When Si at the Se position (Si_Se) (site 1 of 3) in monoclinic hafnium selenide HfSe₃ [P2₁/m] (4.17% Si doping) is calculated with r2SCAN+rVV10, the unit-cell edge length a is 5.329 Å, the cell parameter along the b axis is 3.714 Å, the lattice constant c is 9.482 Å, the mean shortest interatomic distance from the doping site is 2.233 Å and the atomic volume change ΔΩ/Ω0 is -1.649 %.

When cubic DyNi₄Cd intermetallic [F-43m] is calculated with DFT (PBEsol) (remark: not the ground state), the unit-cell edge length a is 6.906 Å.

When Na at the Al position (Na_Al) (site 1 of 2) in monoclinic strontium aluminum oxide SrAl₄O₇ [C2/c] (1 out of 8) is calculated with HSE06 hybrid DFT, the unit-cell edge length a is 13.27 Å, the cell parameter along the b axis is 9.173 Å, the lattice constant c is 5.499 Å, the average distance from the impurity site to the 4 nearest atoms is 2.238 Å and the atomic volume change ΔΩ/Ω0 is 2.542 %.

We ran r2SCAN meta-GGA on Cd at the Al position (Cd_Al) in tetragonal InAlPAs [P-4m2] (12.5% Cd doping) and found that its unit-cell edge length a is 4.089 Å, its lattice constant c is 11.72 Å, its average distance from the impurity site to the 4 nearest atoms is 2.587 Å and its atomic volume change ΔΩ/Ω0 is 1.270 %.

We ran r2SCAN meta-GGA on Mn substituting for Bi in Mg4Ag5Bi [P4/mmm] (1 in 4) and found that its unit-cell edge length a is 3.354 Å, its lattice constant c is 16.83 Å, its average distance from the impurity site to the 14 nearest atoms is 3.184 Å and its atomic volume change ΔΩ/Ω0 is -2.045 %.

When Co2P [P-62m] is calculated with DFT (PBEsol), the unit-cell edge length a is 5.656 Å and the lattice constant c is 3.359 Å. As measured, it has a = 5.722, c = 3.476 Å (X-ray powder diffraction).

We ran r2SCAN meta-GGA on orthorhombic NbPt₂ intermetallic [Immm] and found that its unit-cell edge length a is 2.811 Å, its cell parameter along the b axis is 3.967 Å and its lattice constant c is 8.516 Å. Experimentally, NbPt2 (Immm) has a = 2.801, b = 3.951, c = 8.459 Å (diffraction, on the paper's own axes).

We ran r2SCAN meta-GGA on N at the O position (N_O) (site 1 of 2) in paramelaconite (Cu₄O₃) (8.33% N doping) and found that its unit-cell edge length a is 5.801 Å, its lattice constant c is 9.807 Å, its average distance from the impurity site to the 4 nearest atoms is 1.865 Å and its atomic volume change ΔΩ/Ω0 is -0.481 %.

We ran DFT (PBEsol) on Mg at the Mn position (Mg_Mn) (next to 4 Ge and 4 Mn) in inverse Heusler Mn₂CoGe (6.25% Mg doping) (remark: doubtful) and found that its unit-cell edge length a is 5.684 Å, its average distance from the impurity site to the 8 nearest atoms is 2.539 Å and its atomic volume change ΔΩ/Ω0 is 1.964 %.

We ran HSE06+D3 on Cl at the I position (Cl_I) in orthorhombic PtBr₂I₂ [Cmmm] (1 out of 10) and found that its unit-cell edge length a is 8.297 Å, its cell parameter along the b axis is 9.186 Å, its lattice constant c is 3.914 Å, its average distance from the impurity site to the 2 nearest atoms is 2.417 Å and its atomic volume change ΔΩ/Ω0 is -1.852 %.

When Ti at the Nb position (Ti_Nb) in monoclinic TaNbWCo₉ intermetallic [C2] (1 out of 4) is calculated with r2SCAN meta-GGA, the unit-cell edge length a is 5.062 Å, the cell parameter along the b axis is 15.20 Å, the lattice constant c is 3.581 Å, the average distance from the impurity site to the 12 nearest atoms is 2.529 Å and the atomic volume change ΔΩ/Ω0 is -0.418 %.

When a (010) film of Pd₈AgZn₂ intermetallic (slab thickness of about 10 Å, surface indexed in the ordered cell) is calculated with DFT (PBEsol), the unit-cell edge length a is 4.036 Å, the cell parameter along the b axis is 11.85 Å, the nearest-neighbor distance averaged over all atoms is 2.579 Å and the height difference Δz between the highest and lowest atoms is 9.347 Å.

We ran r2SCAN meta-GGA on Ta at the Ti position (Ta_Ti) in cubic TiAuAl intermetallic [F-43m] (1 out of 8) and found that its unit-cell edge length a is 6.078 Å, its average distance from the impurity site to the 4 nearest atoms is 2.636 Å and its atomic volume change ΔΩ/Ω0 is 0.477 %.

We ran r2SCAN meta-GGA on Sb at the As position (Sb_As) in hexagonal lanthanum palladium arsenide LaPdAs [P6₃/mmc] (1 out of 8) and found that its unit-cell edge length a is 4.433 Å, its lattice constant c is 8.048 Å, its average distance from the impurity site to the 3 nearest atoms is 2.651 Å and its atomic volume change ΔΩ/Ω0 is 1.782 %.

When a sheet of Mo₂SSe₃ is calculated with r2SCAN meta-GGA, the unit-cell edge length a is 3.284 Å, the cell parameter along the b axis is 5.685 Å and the height difference Δz between the highest and lowest atoms is 3.361 Å.

We ran HSE06 hybrid DFT on Au at the Zn position (Au_Zn) in triclinic ZnCrPO₅ [P-1] (1 out of 4) and found that its unit-cell edge length a is 5.284 Å, its cell parameter along the b axis is 5.387 Å, its lattice constant c is 7.136 Å, its average distance from the impurity site to the 3 nearest atoms is 2.192 Å and its atomic volume change ΔΩ/Ω0 is -0.818 %.

When orthorhombic Sn₃Ge₃Si₂ [Pmm2] is calculated with r2SCAN meta-GGA, the unit-cell edge length a is 4.186 Å, the cell parameter along the b axis is 4.224 Å and the lattice constant c is 11.96 Å.

We ran r2SCAN meta-GGA on Se at the P position (Se_P) (site 2 of 2) in monoclinic Cd₂Sn₂P₃Sb [C2] (1 out of 12) and found that its unit-cell edge length a is 13.38 Å, its cell parameter along the b axis is 6.116 Å, its lattice constant c is 6.139 Å, its average distance from the impurity site to the 4 nearest atoms is 2.752 Å and its atomic volume change ΔΩ/Ω0 is 1.680 %.

When As at the Te position (As_Te) (site 3 of 7) in monoclinic cadmium mercury telluride Cd₅Hg₂Te₇ [Cm] (1 out of 21) is calculated with r2SCAN meta-GGA, the unit-cell edge length a is 8.009 Å, the cell parameter along the b axis is 4.623 Å, the lattice constant c is 26.51 Å, the average distance from the impurity site to the 4 nearest atoms is 2.594 Å and the atomic volume change ΔΩ/Ω0 is -1.187 %.

We ran r2SCAN+D3(BJ) on In2SSe2 [C2/m] and found that its unit-cell edge length a is 20.19 Å, its cell parameter along the b axis is 3.969 Å, its lattice constant c is 6.798 Å, its mass density is 5.119 g/cc, its nearest-neighbor distance averaged over all atoms is 2.573 Å and its β (conventional cell) is 91.82 degrees.

When Sb substituting for Te (site 2 of 3) in Pb6SSe2Te3 [P1] (1 in 6) is calculated with DFT (PBEsol), the unit-cell edge length a is 4.376 Å, the cell parameter along the b axis is 7.595 Å, the lattice constant c is 11.68 Å, the average distance from the impurity site to the 6 nearest atoms is 3.100 Å and the atomic volume change ΔΩ/Ω0 is -1.380 %.

When trigonal NaNiO₆I [P312] is calculated with r2SCAN meta-GGA, the unit-cell edge length a is 4.935 Å and the lattice constant c is 5.189 Å. Experiment gives NaNiO6I (P312) a = 4.962, c = 5.148 Å (trigonal, powder diffraction).

When P at the S position (P_S) in rhombohedral radium strontium sulfide RaSrS₂ [R-3m] (1 out of 14) is calculated with r2SCAN meta-GGA, the unit-cell edge length a is 4.490 Å, the lattice constant c is 21.97 Å, the average distance from the impurity site to the 6 nearest atoms is 3.228 Å and the atomic volume change ΔΩ/Ω0 is 0.706 %.

We ran DFT (PBEsol) on tetragonal HfCoPt₂ intermetallic [I4/mmm] and found that its unit-cell edge length a is 3.883 Å, its lattice constant c is 7.917 Å, its mass density is 17.46 g/cc, its nearest-neighbor distance averaged over all atoms is 2.746 Å and its minimum nearest-neighbour distance is 2.746 Å.